* anatase HfO<sub>2</sub> [No. 141]: SevenNet-l3i5 (machine-learned potential) E − E(Pca21) -29.21 meV atom⁻¹
* Si<sub>2</sub>CGe [No. 156]: r2SCAN DOS within ~0.2 eV of E<sub>F</sub> 0.213 states/eV per atom
* LiBeAs [P4/nmm], +2.25% biaxial strain in the (110) plane, other dimensions held: PBE frequency of the lowest Γ-point optical mode (negative values denote imaginary frequencies) 106.4 1/cm, one-third of the trace of the high-frequency dielectric tensor 9.254, directionally averaged long-wavelength refractive index 3.042
* Cd<sub>3</sub>ZnS<sub>4</sub> [No. 156], at the lattice parameters of Cd<sub>3</sub>ZnSe<sub>4</sub>: PBE average nearest-neighbor distance 2.597 angstrom, average of the 4 shortest interatomic distances from the S site 2.639 angstrom
* ZrPtS<sub>4</sub> [No. 164]: HSE06@PBE computed energy band gap 1.21 eV
* PdAl<sub>2</sub>Ge<sub>2</sub> [No. 164]: LDA average volume per atom 17.4 A^3/atom
* InGa3Se3S [P3m1], +2.4% biaxial strain in the (0001) plane: PBE+D3(BJ) computed energy band gap 0.31 eV
* Al<sub>3</sub>P<sub>2</sub>As [No. 119]: MACE-MPA-0 (machine-learned potential) Voigt–Reuss–Hill shear modulus 42.05 GPa, VRH Young's modulus 109.7 GPa, elastic stiffness coefficient c<sub>11</sub> 159.2 GPa, elastic stiffness coefficient c<sub>12</sub> 44.90 GPa, elastic stiffness coefficient c<sub>13</sub> 76.20 GPa, elastic stiffness coefficient c<sub>33</sub> 127.4 GPa
* Ba2ZrTiO6 [Pmm2], -0.5% biaxial strain in the (010) plane: PBE conduction-band effective mass 0.75 m₀
* In2Ga3AlN6 [Pm], +0.75% biaxial strain in the (001) plane: PET-OMat-S (machine-learned potential) average volume per atom 13.1 A^3/atom
* SrCaHf<sub>2</sub>O<sub>6</sub> [No. 44]: HSE06@PBE computed min. direct gap 5.989 eV
* Sn<sub>3</sub>S<sub>2</sub>Se [No. 12], under uniaxial strain of +2% in the [001] direction, other dimensions fixed: HSE06@PBE computed min. direct gap 0.726 eV
* Ga<sub>3</sub>PAs<sub>2</sub> [No. 186], +0.8% biaxial strain parallel to (10-10): PBE average volume per atom 23.3 A^3/atom
* Cu<sub>2</sub>InGaO<sub>4</sub> [No. 164]: r2SCAN+D3(BJ) incompressibility 156 GPa
* MoSe<sub>2</sub>, ultrathin sheet: PBEsol mean in-plane stiffness (2D Young's modulus) 113.3 N/m
* ZrMn<sub>2</sub> Laves phase, -0.75% axial strain in the [11-20] direction: PET-OMat-S (machine-learned potential) strain energy per atom 0.163 meV atom⁻¹, uniaxial stress (tension positive) -0.511 GPa
* Hf<sub>3</sub>Cu<sub>4</sub>As<sub>2</sub> [No. 189]: PET-OMAD-S (machine-learned potential) elastic stiffness coefficient c<sub>44</sub> 83.21 GPa, Poisson's ratio (Voigt–Reuss–Hill average) 0.326, longitudinal sound speed in the polycrystalline material 4.354 km s⁻¹, speed of sound (shear waves, polycrystal) 2.211 km s⁻¹, Debye temperature derived from elastic moduli 298.5 K
* HfNb<sub>3</sub>N<sub>4</sub> [No. 15]: PW91 DOS within ~0.4 eV of E<sub>F</sub> 0.308 states/eV per atom
* Y<sub>2</sub>TiCrO<sub>7</sub> [No. 36]: PBE+U formation energy -3.30 eV per atom
* Cu<sub>3</sub>Ni<sub>3</sub>P<sub>4</sub>Cl<sub>4</sub> [No. 44]: r2SCAN+rVV10 (remark: doubtful: it includes the strain energy of another functional's geometry) formation energy -0.24 eV per atom
* InAlP<sub>2</sub> [No. 156]: GW (G0W0 from LDA) computed energy band gap 2.12 eV [experimental value: Al0.5In0.5P (alloy, F-43m): smallest direct gap 2.61 eV (film, 6e+17 carriers per cm³, p-type cladding layer in laser structure, photoreflectance)]
* HfZr<sub>2</sub>N<sub>3</sub> [No. 164]: PBEsol in-plane ρλ product 6.976 10⁻¹⁶ Ω m², ρλ product along [001] 7.958 10⁻¹⁶ Ω m², Poisson's ratio (Voigt–Reuss–Hill average) 0.249, longitudinal sound speed in the polycrystalline material 7.202 km s⁻¹, speed of sound (shear waves, polycrystal) 4.162 km s⁻¹, Debye temperature derived from elastic moduli 606.8 K
* GeSi<sub>3</sub> [No. 42]: PBEsol calculated density 2.988 g/cc, average nearest-neighbor distance 2.360 angstrom, a-axis lattice constant 3.874 angstrom, unit-cell edge length b 9.432 angstrom, lattice parameter c 9.544 angstrom, average of the 4 shortest interatomic distances from the Ge site 2.403 angstrom
* PdO [No. 216]: MACE-MPA-0 (machine-learned potential) E − E(P42/mmc) 605.7 meV atom⁻¹
* MgZnO<sub>2</sub> [No. 156], P3m1 configuration, 50% heteroatomic pairs: HSE06 (remark: doubtful: it includes the strain energy of another functional's geometry) configurational energy relative to the ordered P3m1 structure containing 33% unlike pairs -2.687 meV atom⁻¹
* Co2RuPd2Si5 [P4mm]: WC computed energy band gap 0.00 eV
* AgInPCl [No. 156]: PBE formation energy -0.37 eV per atom
* PbSnS<sub>2</sub> [No. 123]: LDA incompressibility 65 GPa
* Zn3SSe2 [I-4m2]: PBEsol a-axis lattice constant 3.922 angstrom, lattice parameter c 16.62 angstrom, calculated density 5.016 g/cc, average nearest-neighbor distance 2.387 angstrom, minimum first-shell coordination distance d<sub>min</sub> of S 2.345 angstrom, maximum first-shell bond length around sulfur 2.345 angstrom
* SnWO<sub>5</sub> [No. 26]: PBEsol (remark: doubtful) directionally averaged hole effective mass (harmonic mean) 2.496 m₀
* GaAlO<sub>3</sub> [No. 8], -3% biaxial (010) strain at constant perpendicular cell length: HSE06@PBE computed min. direct gap 5.345 eV [experimental value: GaAlO3 (alloy, R-3c): band gap 6.45 eV (film, XPS energy-loss onset)]
* LaRu<sub>2</sub>Si<sub>2</sub> [No. 139]: SevenNet-0 (machine-learned potential) frequency of the lowest Γ-point optical mode (negative values denote imaginary frequencies) 76.32 1/cm